Rb6Si10O23 (Amm2): theory against experiment

Volume
- calculated, r2SCANh: 15.68 Å³/atom
- calculated, r2SCAN+rVV10: 15.39 Å³/atom
- calculated, r²SCAN: 15.75 Å³/atom
- experiment: 15.73 Å³/atom (diffraction)